First-principles data

- pyrite IrS2, Sb incorporated on the Ir sublattice, 25% Sb substitution: DFT-PBEsol lattice constant a 5.890 Å, ⟨d_NN⟩ (dopant site, 6-fold coordination) 2.690 Å, relative variation of the volume per atom 11.40 %
- Si3CO8 (space group C2, no. 5), neutral H in an interstitial position, 24-site supercell: DFT-PBEsol maximum host-atom displacement 0.955 Å
- MnP-type PtGe: DFT-PBEsol lattice constant a 5.750 Å, b lattice parameter 3.693 Å, c-axis lattice parameter 6.095 Å, theoretical density 13.74 g/cm³, mean nearest-neighbour distance 2.489 Å, closest atom–atom distance 2.489 Å [observed: a = 5.732, b = 3.701, c = 6.088 Å (diffraction, on the paper's own axes)]
- Ag2BrI (100) surface (space group C2/m, no. 12), 6.4 Å thick layer: revPBE (remark: doubtful: the cells may differ in a second way, such as a distortion that only some of them made, so their differences needn't come from the stated change) ionization potential 5.4 eV